Within DFT-LDA, SrLaAg2Ga2 in P-3m1 is found to have a volume of 23 Å³/atom. AgCuBa₂N in P4/mmm, no. 123 was studied in DFT (PBEsol), where its volume equals 24 Å³/atom. When MgAu (Pm-3m) is measured, the volume is 17.48 Å³/atom (diffraction). B2 MgAu in Pm3̄m, no. 221 was studied in PBEsol+D3(BJ), where its volume equals 16 Å³/atom. Within DFT (r2SCAN), Al5P3Se3 in Pmm2 is found to have a volume of 23 Å³/atom. Within PET-OMat-S (machine-learned potential), ordered Na₀.₅Li₀.₅AuPbTe₂ in P2, no. 3 (-3% [100] uniaxial strain) is found to have a volume of 32 Å³/atom. Within HSE06+D3(BJ), Mo3SnS6Se2 in P3m1 is found to have a volume of 18 Å³/atom. Within DFT (PBEsol), γ′-tetranickel nitride (under biaxial strain of -0.8% in the (001) plane) is found to have a volume of 10 Å³/atom. TaW3Nb2 in Cmm2 was studied in DFT (PBEsol), where its volume equals 17 Å³/atom. Sn₂Cu₂Co in P3m1, no. 156 (at 16 gigapascals) was studied in DFT (PBEsol), where its volume equals 14 Å³/atom. Experimentally, SrO2 (I4/mmm) has a volume of 13.76 Å³/atom (diffraction). Within PET-OMAD-S (machine-learned potential), strontium dioxide in C2/c, no. 15 is found to have a volume of 15 Å³/atom. AsP in P-3m1 was studied in HSE06+D3(BJ), where its volume equals 21 Å³/atom. InTi₂C in R3m, no. 160 was studied in DFT (r2SCAN), where its volume equals 15 Å³/atom. Within WC, Sr₂AsBr in R3̄m, no. 166 is found to have a volume of 32 Å³/atom. Measurements on unstrained AlN (P63mc) find a volume of 10.43 Å³/atom (diffraction). aluminium nitride (under biaxial strain of -2.25% in the (112̄0) plane) was studied in DFT (PBEsol), where its volume equals 10 Å³/atom. ordered Sn₀.₅Ge₀.₁₂₅Si₀.₃₇₅ in Cm, no. 8 was studied in DFT (r2SCAN), where its volume equals 28 Å³/atom. Cs₂GeF₂Cl₄ in I4/mmm, no. 139 was studied in optB88-vdW, where its volume equals 27 Å³/atom. In experiments on unstrained CuGaS2 (I-42d), the volume is 18.72 Å³/atom (diffraction). Within MS-PBEl, chalcopyrite copper gallium disulfide (under biaxial strain of +0.75% in the (001) plane) is found to have a volume of 19 Å³/atom. Within PET-OMat-S (machine-learned potential), InSnRbBr₄Cl₂ in C2, no. 5 (under biaxial strain of -1.6% in the (001) plane) is found to have a volume of 39 Å³/atom. Within TM, Heusler Co₂FeGe is found to have a volume of 11 Å³/atom. ScGeO in P4/nmm, no. 129 was studied in DFT (PBEsol), where its volume equals 14 Å³/atom. Within DFT (r2SCAN), Sc2SiGe in Pm is found to have a volume of 19 Å³/atom. HfK₂BaSe₃S in P1, no. 1 was studied in BEEF-vdW, where its volume equals 35 Å³/atom. Within hybrid DFT (HSE06), Mg₃Ba₃SbAs₂H₃ in R3, no. 146 is found to have a volume of 23 Å³/atom. Ba5SrZn2 in I4/mmm was studied in hybrid DFT (HSE06), where its volume equals 49 Å³/atom.